{"compound": "Sc5GeTe4", "space_group": "C2/m, no. 12", "method": "r2SCAN+rVV10", "cell volume per atom [A^3/atom]": 24}
{"compound": "KCrO2", "space_group": "P63/mmc, no. 194", "method": "r2SCAN+U", "cell volume per atom [A^3/atom]": 12, "measured": "KCrO2 (R-3m): volume 11.97 Å³/atom (diffraction)"}
{"compound": "NaLiS", "space_group": "P4/nmm, no. 129", "method": "HSE06+D3", "cell volume per atom [A^3/atom]": 16}
{"compound": "NdMgGa", "space_group": "P-62m", "method": "r2SCAN meta-GGA", "cell volume per atom [A^3/atom]": 24, "measured": "volume 24.05 Å³/atom (diffraction)"}
{"compound": "CuSn2As3", "space_group": "Cc, no. 9", "method": "r2SCAN meta-GGA", "cell volume per atom [A^3/atom]": 26}
{"compound": "La6Pd13Zn4", "space_group": "Im-3m", "method": "r2SCAN meta-GGA", "cell volume per atom [A^3/atom]": 20}
{"compound": "Ca2Zn3TeS4", "space_group": "I-4m2, no. 119", "method": "HSE06 hybrid DFT", "cell volume per atom [A^3/atom]": 26}
{"compound": "SrHgSn", "space_group": "P63mc, no. 186", "method": "r2SCAN+rVV10", "cell volume per atom [A^3/atom]": 29}
{"compound": "BaZn3Al2", "space_group": "Cmcm, no. 63", "method": "r2SCAN meta-GGA", "cell volume per atom [A^3/atom]": 20}
{"compound": "LaMoO4", "space_group": "I41/a", "method": "r2SCAN meta-GGA", "cell volume per atom [A^3/atom]": 14}
{"compound": "Rb2CuBr5", "space_group": "I4mm", "method": "r2SCAN+rVV10", "cell volume per atom [A^3/atom]": 33}
{"compound": "CuAu-ordered GaAlAs2", "space_group": "P-4m2", "method": "r2SCAN+rVV10", "cell volume per atom [A^3/atom]": 23}
{"compound": "KAuSn", "space_group": "I4/mmm, no. 139", "method": "r2SCAN meta-GGA", "cell volume per atom [A^3/atom]": 30}
{"compound": "Sc4CoNi2", "space_group": "R-3m, no. 166", "method": "r2SCAN meta-GGA", "cell volume per atom [A^3/atom]": 17}
{"compound": "CaBi3O6", "space_group": "R-3", "method": "r2SCAN meta-GGA", "cell volume per atom [A^3/atom]": 16}
{"compound": "ThNbSi3", "space_group": "P63/mmc, no. 194", "method": "r2SCAN meta-GGA", "cell volume per atom [A^3/atom]": 19}